* InHfSc in P4/nmm: SG4 atomic volume 22.9 Å³/atom
* RuO4 in C2/c: rev-vdW-DF2 atomic volume 15.3 Å³/atom
* H$_{3}$PO$_{4}$ in Cm, under 4 GPa: SevenNet-0+D3(BJ) (machine-learned potential) atomic volume 7.8 Å³/atom; vs experiment: H3PO4 (P212121) at ambient pressure: volume 8.47 Å³/atom (295 K, diffraction)
* Zn$_{4}$CdSe$_{4}$Te in R3m, (0001) biaxial strain, ε = +2%: Stillinger-Weber (force field) atomic volume 25.3 Å³/atom
* In$_{2}$KTlO$_{2}$ in Cm: PET-MAD-S 1.6 (machine-learned potential) atomic volume 22.3 Å³/atom
* Sn$_{2}$Rh in Cmce, uniaxial [100] strain of -1%: HSE06 atomic volume 20.1 Å³/atom; vs experiment: unstrained Sn2Rh (I4/mcm): volume 19.25 Å³/atom (diffraction)
* Ca2H3Br in P-3m1, -0.8% uniaxial strain along [0001]: r²SCAN atomic volume 15.0 Å³/atom
* Na$_{3}$BrI$_{2}$ in Imm2: MS-PBEl atomic volume 43.6 Å³/atom
* Al5PAs3Sb in Imm2: r²SCAN atomic volume 23.6 Å³/atom
* Hf$_{2}$Te$_{3}$SCl$_{4}$ in Cm: rev-vdW-DF2 atomic volume 26.7 Å³/atom
* SnCd3Se4 in I4/mmm: GGA-PBEsol atomic volume 23.3 Å³/atom
* Sr3SnSe in Pm-3m: GGA-PBEsol atomic volume 37.7 Å³/atom